According to DFT (PBEsol), copper germanate (space group P2_1/c, No. 14) (-1.5% (001) biaxial strain) has a cell volume per atom of 10.1 Å^3/atom. As measured, unstrained CuGeO3 (Pmma) has a volume of 11.98 Å³/atom (diffraction).
According to DFT (PBEsol), RbBrF (space group I4/mmm, No. 139) has a low-frequency dielectric constant of 8.7.